{"formula": "In2PAs", "sg": "I-42d", "xc": "DFT-LDA", "bulk modulus [GPa]": 65}
{"formula": "Ag2B2Te2SSe", "sg": "C2", "xc": "TPSS", "volume [Å³ per atom]": 20.7}
{"formula": "Ni5Si", "sg": "Cmmm, orthorhombic", "xc": "BLYP", "density of states within about 0.4 eV of the Fermi level [states/eV per atom]": 1.151, "spin polarisation near the Fermi level [%]": -11.55, "largest spin moment on one atom [μB]": 0.128}
{"formula": "NbMo6", "sg": "R-3m, rhombohedral", "xc": "r2SCAN meta-GGA", "calculated band gap [eV]": 0.00}
{"formula": "Mg3HgTe4", "sg": "P-43m", "xc": "r2SCAN meta-GGA", "formation energy [eV per atom]": -0.83}
{"formula": "SnPb2SSeTe", "sg": "Amm2", "xc": "Hartree-Fock", "remark": "doubtful: it includes the strain energy of another functional's geometry", "energy of mixing from Pb3SSeTe and Sn3SSeTe in the I4mm structure [meV/atom]": 8.276}
{"formula": "Au2Pb2BiSb", "sg": "P-4m2, tetragonal", "xc": "RPA@r²SCAN", "energy of mixing from AuPbSb and AuPbBi in the F-43m structure [meV/atom]": -5.853}
{"formula": "MgAgSe2O6", "sg": "C2/m, monoclinic", "case": "uniaxially strained by +2.4% along [100], zero transverse strain", "xc": "GGA-PBEsol", "lowest optical phonon at the zone centre (negative if imaginary) [cm⁻¹]": 98.96}
{"formula": "ZnAl2Te4", "sg": "P-42m, tetragonal", "xc": "r2SCAN meta-GGA", "volume [Å³ per atom]": 30.8}
{"formula": "ZrNbSiC", "sg": "P-6m2", "xc": "r²SCAN-L", "density of states within about 0.2 eV of the Fermi level [states/eV per atom]": 0.466}
{"formula": "ZnCd4In2S8", "sg": "I-4m2, tetragonal", "xc": "GGA-PBEsol", "formation energy [eV per atom]": -0.63}
{"formula": "RbO2Cl", "sg": "Cmcm, orthorhombic", "case": "shear strain of +5.4% between the [001] and [100] directions", "xc": "r2SCAN meta-GGA", "energy relative to the unstrained cell [meV/atom]": 1.044, "shear stress [GPa]": 0.311}
{"formula": "InO", "sg": "I4/mmm, tetragonal", "xc": "MACE-MPA-0+D3(BJ) (machine-learned potential)", "formation energy [eV per atom]": -1.45}
{"formula": "MgHfGa2", "sg": "P4/mmm, tetragonal", "xc": "SOGGA", "elastic Debye temperature [K]": 356.9}
{"formula": "ordered ZnS0.75Se0.25", "sg": "P-4m2, tetragonal", "case": "at 8 GPa", "xc": "Stillinger-Weber (force field)", "lowest optical phonon at the zone centre (negative if imaginary) [cm⁻¹]": 95.38}
{"formula": "ordered Ba0.25Sr0.5Ca0.25Te", "sg": "Cmmm, orthorhombic", "xc": "r2SCAN meta-GGA", "hole mass (harmonic mean over directions) [m_e]": 0.386, "highest zone-centre vibration of the computed cell [cm⁻¹]": 175.0, "energy of mixing from Ba3CaTe4 and Sr3CaTe4 in the Cmmm structure [meV/atom]": -4.027}
{"formula": "Ti4InC2S", "sg": "P-6m2, hexagonal", "xc": "GGA-PBEsol", "density of states within about 0.2 eV of the Fermi level [states/eV per atom]": 0.282, "shear modulus (Hill average) [GPa]": 121.6, "Young's modulus (Hill average) [GPa]": 290.9, "elastic constant C11 [GPa]": 330.4, "elastic constant C12 [GPa]": 77.14, "elastic constant C13 [GPa]": 80.11}
{"formula": "ordered Rb1.75Li0.25O", "sg": "P-43m, cubic", "xc": "r2SCAN meta-GGA", "formation energy [eV per atom]": -1.05}
{"formula": "CaPtAl", "sg": "P-62m, hexagonal", "xc": "PET-OMAD-S (machine-learned potential)", "lowest optical phonon at the zone centre (negative if imaginary) [cm⁻¹]": 71.65}
{"formula": "ordered PbS0.5Se0.5", "sg": "R-3m, rhombohedral", "xc": "SCAN+rVV10", "formation energy [eV per atom]": -0.59}
{"formula": "L12 CoPd3", "measured": "CoPd3 (phase not stated): saturation moment per atom 0.85 μB (extrapolated to 0 K and infinite field, magnetic induction)", "xc": "HSEsol", "net magnetic moment [μB per atom]": 0.84}
{"formula": "alpha-ZrSi", "measured": "volume 17.41 Å³/atom (diffraction)", "xc": "OFR2", "volume [Å³ per atom]": 17.4}
{"formula": "SrSc2ZrO6", "sg": "P-3m1", "xc": "GGA-PBEsol", "elastic constant C33 [GPa]": 254.4, "elastic constant C44 [GPa]": 49.22, "Poisson's ratio (Hill average)": 0.347, "longitudinal speed of sound in a polycrystal [km/s]": 6.972, "transverse speed of sound in a polycrystal [km/s]": 3.372, "elastic Debye temperature [K]": 474.1}
{"formula": "In4Al3As2Sb5", "sg": "R3m, rhombohedral", "xc": "PET-OMat-S (machine-learned potential)", "formation energy [eV per atom]": -0.15}
{"formula": "ordered In0.8Al0.2As", "sg": "Imm2, orthorhombic", "xc": "SevenNet-l3i5 (machine-learned potential)", "volume [Å³ per atom]": 28.4}
{"formula": "SrPdAuSi2", "sg": "I-4m2", "xc": "HSE06 hybrid DFT", "elastic constant C33 [GPa]": 166.0, "elastic constant C44 [GPa]": 55.74, "Poisson's ratio (Hill average)": 0.301, "longitudinal speed of sound in a polycrystal [km/s]": 4.533, "transverse speed of sound in a polycrystal [km/s]": 2.417, "elastic Debye temperature [K]": 300.7}
{"formula": "Pd2Tl3", "sg": "P-3m1, trigonal", "xc": "PET-OMat-S (machine-learned potential)", "bulk modulus [GPa]": 62}
{"formula": "LuRuIn5", "sg": "P4/mmm", "case": "on the lattice of LaRuIn5", "xc": "HSE06 hybrid DFT", "density of states within about 0.2 eV of the Fermi level [states/eV per atom]": 0.309}
{"formula": "Au4Mg3In5", "sg": "P-43m, cubic", "xc": "HSE06 hybrid DFT", "remark": "without LO-TO splitting", "highest zone-center phonon frequency [cm⁻¹]": 211}
{"formula": "K4AuICl2", "sg": "P2/m", "xc": "rev-vdW-DF2", "formation energy [eV per atom]": -1.56}
{"formula": "ordered W3Ge0.5Si0.5", "sg": "Pm-3, cubic", "xc": "HSE06 hybrid DFT", "lowest optical phonon at the zone centre (negative if imaginary) [cm⁻¹]": 107.8}
{"formula": "MgZrCuAg", "sg": "F-43m, cubic", "xc": "GGA-PBEsol", "calculated band gap [eV]": 0.00}